compound & space group & case & experiment & method & remark & result \\
\hline
tetragonal HfVSi & P4/nmm, No. 129 & - & - & HSE12 & - & density of states N(E) averaged over approximately EF ± 0.2 eV 0.296 states/eV per atom \\
chalcopyrite zinc germanium diarsenide & - & under biaxial strain of +2.4% in the (001) plane & unstrained ZnGeAs2 (I-42d): volume = 22.40 Å³/atom (diffraction) & HSE06 & - & average volume per atom 23.4 A^3/atom \\
Ti3AuN & Pm-3m & +3% biaxial strain in the (001) plane & - & r2SCAN+D3(BJ)-ATM & - & density of states N(E) averaged over approximately EF ± 0.2 eV 0.568 states/eV per atom; spin polarization near EF 42.28 %; maximum local spin moment 0.317 μB; strain energy per atom 21.19 meV/atom; mean in-plane stress (negative in compression) 9.125 GPa \\
rhombohedral BeZn₄S₃Se₂ & R3m, No. 160 & - & - & DSH & - & calculated E_gap 3.34 eV \\
rhombohedral In₂Al₂PAs₃ & R3m, No. 160 & - & - & HISS & - & calculated minimum direct band gap 2.004 eV \\
triclinic MgIn₂Se₃S & P1, No. 1 & - & - & r2SCAN & - & me* 0.21 m_e \\
tetragonal Zr₂Ti₂GeSi & P4mm, No. 99 & - & - & HISS & - & calculated E_gap 0.00 eV \\
monoclinic Ca₂TaN₃ & C2/c, No. 15 & - & - & GW (G₀W₀@HSE06) & - & calculated E_gap 2.73 eV \\
trigonal CSi₅ & P3m1, No. 156 & - & - & PBEsol & - & average volume per atom 16.6 A^3/atom \\
Sb4Se2S & R-3m & at 1.5 GPa & - & r2SCAN+D3(BJ) & - & lowest optical phonon frequency at Γ (imaginary shown as negative) 29.98 cm^-1 \\
cubic Cs₂LiAlCl₆ & Fm3̄m, No. 225 & - & - & PBEsol & - & lowest optical phonon frequency at Γ (imaginary shown as negative) 58.88 cm^-1; one-third of the trace of the high-frequency dielectric tensor 3.134; zero-frequency electronic refractive index (directional average) 1.770; refractive index difference ne − no 0.000 \\
tetragonal IrPtCu & P4/nmm, No. 129 & - & - & r2SCAN-L & - & formation energy per atom -0.04 eV per atom \\
MgTi2O4 & Fd-3m & - & - & LDA & - & density of states N(E) averaged over approximately EF ± 0.4 eV 0.566 states/eV per atom \\
tetragonal CuHf₂Sb₃ & P4̄m2, No. 115 & - & - & HSE06 & - & density of states N(E) averaged over approximately EF ± 0.2 eV 0.304 states/eV per atom \\
orthorhombic BaRaSe₂ & Pmmn, No. 59 & superlattice, 2/2 stacking & - & PBEsol & - & formation energy per atom -1.99 eV per atom \\
AlB2-type yttrium diboride & - & - & - & PBEsol & - & formation energy per atom -0.63 eV per atom \\
SrCaMg4Al2Sn2 & Amm2 & - & - & HSE12 & - & average volume per atom 26.0 A^3/atom \\
trigonal V₂Ru & P3̄m1, No. 164 & - & - & v2-sregTM & - & density of states N(E) averaged over approximately EF ± 0.2 eV 0.549 states/eV per atom \\
cubic Ru₄Al₃Ge & Im3̄m, No. 229 & - & - & PBEsol & - & formation energy per atom -0.59 eV per atom \\
rhombohedral CsGeH₃ & R3m, No. 160 & - & - & PBEsol & - & bulk elastic modulus 12 GPa \\
rhombohedral InGa₄Al₂P₇ & R3m, No. 160 & - & - & r2SCAN & - & me* 0.36 m_e \\
tetragonal LaPdSi & I4₁md, No. 109 & uniaxially strained by +1.5% along [110] & - & PBEsol & - & average volume per atom 21.8 A^3/atom \\
tetragonal ScAlN₂ & I4₁/amd, No. 141 & - & - & PBEsol & doubtful & one-third of the trace of the high-frequency dielectric tensor 8.049; zero-frequency electronic refractive index (directional average) 2.837 \\
orthorhombic GaAlBAs₃ & Imm2, No. 44 & - & - & HSE06 & - & lowest optical phonon frequency at Γ (imaginary shown as negative) 84.33 cm^-1 \\
tetragonal Ge₃Si & P4̄m2, No. 115 & under 6 GPa & - & LAK & - & calculated minimum direct band gap 1.151 eV \\
orthorhombic MgCd₂S₃ & Immm, No. 71 & - & - & MACE-MPA-0 (machine-learned potential) & - & average volume per atom 19.9 A^3/atom \\
tetragonal BeZn₂ & I4/mmm, No. 139 & - & - & PET-OMat-S (machine-learned potential) & - & elastic tensor component C44 2.28 GPa; VRH Poisson's ratio 0.423 \\
HgZnSn2Sb4 & I-4 & at 4.5 GPa & - & PET-OMat-S (machine-learned potential) & without LO-TO splitting & highest optical phonon frequency at Γ 208 cm^-1 \\
tetragonal Mg₂Ga & P4/nmm, No. 129 & - & - & MACE-MPA-0 (machine-learned potential) & - & arithmetic mean of the Voigt and Reuss shear moduli 10.55 GPa; modulus of elasticity (Hill average) 28.93 GPa; elastic tensor component C11 42.08 GPa; elastic tensor component C12 39.24 GPa; elastic tensor component C13 26.04 GPa; elastic tensor component C33 71.67 GPa \\
KClF & I4/mmm & - & - & PET-MAD-S 1.6 (machine-learned potential) & - & average volume per atom 21.9 A^3/atom \\
tetragonal MgHg₄Se₄Te & I4̄m2, No. 119 & under biaxial strain of +3.6% in the (001) plane & - & HSE06 & - & calculated E_gap 0.25 eV \\
KSrTlCl6 & P312 & - & - & HSE06 & - & calculated minimum direct band gap 3.823 eV \\